DFT results

Zn2MgO3(100) slab (space group Cmc21, #36), d_slab = 14.6 Å by PBEsol => ionization energy 6.41 eV
GaLiAsI(11-20) slab (space group R3m, #160), d_slab = 6.2 Å by PBE => ionization energy 5.01 eV
AlBAs2, (11-20)-oriented slab, parent-cubic {110} orientation, with a thickness of about 9 Å by PBE => ionization energy 4.92 eV
ordered GaP0.8As0.2(010) slab (space group Cm, #8), d_slab = 7.9 Å by rev-vdW-DF2 => ionization energy 5.32 eV
Sc3Al2N5 (space group Immm), (010) surface, 8.8 Å film by PBEsol => ionization energy 3.89 eV
BiSbTe3, isolated sheet by PBEsol => ionization energy 5.14 eV
ordered In0.5Ga0.5Se (space group R3m, #160), isolated sheet, 2L by PBE+D3(BJ) (remark: doubtful) => ionization energy 5.38 eV
rhombohedral molybdenum disulphide, isolated sheet, layer number N = 1 by optB88-vdW => ionization energy 6.05 eV; vs experimental value: MoS2 (2H monolayer, P63/mmc): ionisation energy = 6.02 eV (monolayer, UPS)
ZnPbSSe(11-20) slab (space group P3m1, #156), d_slab = 7.9 Å by PBEsol (remark: doubtful: the cells may differ in a second way, such as a distortion that only some of them made, so their differences needn't come from the stated change) => ionization energy 5.42 eV
rutile SnO2 (space group P42/mnm), (100) surface, 9.5 Å film by HSE06@PBE => ionization energy 9.39 eV; vs experimental value: SnO2 (P42/mnm): ionisation energy = 7.9 eV (valence band maximum relative to vacuum)
CsI, (110) film, about 10 Å thick by r²SCAN => ionization energy 5.15 eV
In2BAs3(100) slab (space group Imm2, #44), d_slab = 7.8 Å by PBEsol => ionization energy 4.80 eV
In2GaAs2Sb (space group P3m1), (11-20) surface, 8.6 Å film by PBE => ionization energy 4.74 eV
cubic zinc selenide(110) slab, d_slab = 12.0 Å by HSE06 => ionization energy 6.30 eV; vs experimental value: ionisation energy = 6.82 eV ((110) face)
rutile germania(100) slab, d_slab = 6.7 Å by PBE => ionization energy 8.45 eV
ordered Mg0.5Zn0.5O(11-20) slab (space group R-3m, #166), d_slab = 4.6 Å by PBE+D3(BJ) => ionization energy 4.34 eV
GeBi2Te4 (space group R-3m, #166), isolated sheet, layer number N = 1 by rev-vdW-DF2 => ionization energy 5.37 eV
15R-zinc sulphide(11-20) slab, d_slab = 5.8 Å by PBE+D3(BJ) => ionization energy 6.02 eV; vs experimental value: ZnS (phase not stated): ionisation energy = 7.5 eV
antimony tribromide (space group R-3, #148), isolated sheet, 3L by LDA => ionization energy 7.01 eV
MgCaC4(010) slab (space group Cm, #8), d_slab = 7.4 Å by PBE => ionization energy 5.95 eV
c-boron phosphide(110) slab, d_slab = 9.6 Å by r2SCAN+D4 => ionization energy 5.77 eV
Sn2HfSSe5 (space group Cm, #8), isolated sheet, 2L by PBE+D3(BJ) (remark: doubtful) => ionization energy 5.90 eV
hexagonal gallium telluride (space group P63/mmc, #194), isolated sheet, 2L by MS2 => ionization energy 5.08 eV; vs experimental value: GaTe (C2/m): ionisation energy = 4.95 eV
tin monosulfide(010) slab (space group Pnma, #62), d_slab = 6.0 Å by PBE0@PBE => ionization energy 5.55 eV; vs experimental value: SnS (Pnma): ionisation energy = 4.71 eV (single crystal, 300 K, XPS)